Calculated properties

RuRh$_{2}$In$_{3}$ [I4/mmm, #139] (ordered, space group I4/mmm, 67% unlike pairs) was studied in r2SCAN, where its relative energy vs. P4/mmm ordering equals -7.931 meV/atom.

Experimentally, unstrained YCuO2 (phase not stated) has an optical gap of 3.5 eV. 2H delafossite YCuO$_{2}$ ((0001) in-plane biaxial strain of -3%) was studied in r2SCANh, where its theoretical E$_{gap}$ equals 3.74 eV.

Within r2SCAN, Ti$_{5}$MoCo$_{4}$ [P4/mmm, #123] ((001) in-plane biaxial strain of +2.25%) is found to have a DOS within ~0.2 eV of E$_{F}$ of 0.987 states/eV per atom, a strain energy E$_{s}$ of 14.23 meV/atom and an average in-plane stress (tensile positive) of 7.951 GPa.

Sr2PdCd [P4/mmm] was studied in PBEsol, where its DOS within ~0.2 eV of E$_{F}$ equals 0.584 states/eV per atom.

Ni$_{2}$Ag$_{2}$In$_{5}$Bi [P3m1, #156] (pressure: 1 GPa) was studied in LDA, where its DOS within ~0.2 eV of E$_{F}$ equals 0.457 states/eV per atom.

When NbO2 (I41/a) is measured, the Debye temperature is 597 K (from elastic constants, from low-temperature ultrasonic elastic constants). When NbO2 (tetragonal, I41/a) is measured, the transverse speed of sound is 4.069 km/s (298 K, Hill average from single-crystal constants, ultrasonic pulse). NbO$_{2}$ (niobium dioxide) [I4$_{1}$/amd, #141] was studied in PBEsol, where its shear sound speed (polycrystalline) equals 4.173 km s⁻¹ and its Debye temperature from elastic wave velocities equals 610.8 K.

KNbI$_{5}$Cl [P1, #1] was studied in M05-2X, where its theoretical minimum direct band gap equals 3.829 eV.

AgCd$_{2}$GaS$_{2}$Se$_{2}$ [Cm, #8] was studied in HSE06, where its formation energy from the elements equals -0.60 eV/atom.

Ca2MnCl6 [R-3] was studied in PBEsol+DMFT, where its long-time d-shell moment in the paramagnet (maximum over sites) equals 4.875 μB and its maximum instantaneous local moment of a d shell equals 4.887 μB.

Within rev-vdW-DF2, TaMo$_{2}$PtSe$_{8}$ [P2/m, #10] is found to have a formation energy from the elements of -0.42 eV/atom.

Within HSE06+D3, CSe2 [P42/mnm] (at 0.5 GPa, started as P41212) is found to have a density ρ of 2.995 g/cc, a mean nearest-neighbour (NN) spacing of 1.686 Å and a minimum C–neighbor distance d$_{min}$ of 1.686 Å.

antiperovskite Y$_{3}$TlC was studied in r2SCAN, where its Voigt–Reuss–Hill shear modulus equals 70.57 GPa, its aggregate Young's modulus Y (VRH) equals 165.1 GPa, its elastic constant C$_{11}$ equals 184.8 GPa, its elastic constant C$_{12}$ equals 32.56 GPa, its elastic constant C$_{44}$ equals 67.09 GPa and its VRH Poisson's ratio equals 0.170.